First-principles data

At the r²SCAN level, K3AgCu2F9 (P-3m1, no. 164) shows a cell volume per atom of 14.0 Å3/atom.
According to r²SCAN, Na2Ca2IrO6 (C2/m) has a cell volume per atom of 14.0 Å3/atom.
At the r²SCAN level, Fe3Pt (Immm) shows a cell volume per atom of 12.9 Å3/atom. Experimentally, Fe3Pt (Pm-3m) has a volume of 12.97 Å³/atom (diffraction).
At the r²SCAN level, La4ScGa5 (P4/mmm, no. 123) shows a cell volume per atom of 25.1 Å3/atom.
According to r²SCAN, La2Sc2Ga2O (I4/mmm, no. 139) has a cell volume per atom of 22.5 Å3/atom.
At the r²SCAN level, Cu2Cr3TiSe8 (R-3m) shows a cell volume per atom of 20.2 Å3/atom.
According to r²SCAN, KCeBe2H8 (R-3m, no. 166) has a cell volume per atom of 11.1 Å3/atom.
At the r²SCAN level, CePtSn (P-62m) shows a cell volume per atom of 23.2 Å3/atom. In the lab, CePtSn (Pna21) shows a volume of 23.07 Å³/atom (diffraction).
According to r2SCAN+rVV10, Tl3La2HoSe6 (C2/m, no. 12) has a cell volume per atom of 30.5 Å3/atom.
According to r²SCAN, BaSrAg5Al5 (Amm2, no. 38) has a cell volume per atom of 21.7 Å3/atom.
According to r²SCAN, SrCaSi (Pnma) has a cell volume per atom of 30.3 Å3/atom. When it is measured, the volume is 30.63 Å³/atom (diffraction).
According to r²SCAN, Sr2Pd6SnP (R-3m) has a cell volume per atom of 21.5 Å3/atom.
At the r²SCAN level, Pd3BiSb2 (Cmcm, no. 63) shows a cell volume per atom of 21.3 Å3/atom.
At the r²SCAN level, SrMg8Zn4 (I4/mmm) shows a cell volume per atom of 20.8 Å3/atom.
At the r²SCAN level, NdCu4Au (F-43m, no. 216) shows a cell volume per atom of 15.3 Å3/atom.
According to r²SCAN, Nb2PtGa3 (P63/mmc) has a cell volume per atom of 15.5 Å3/atom.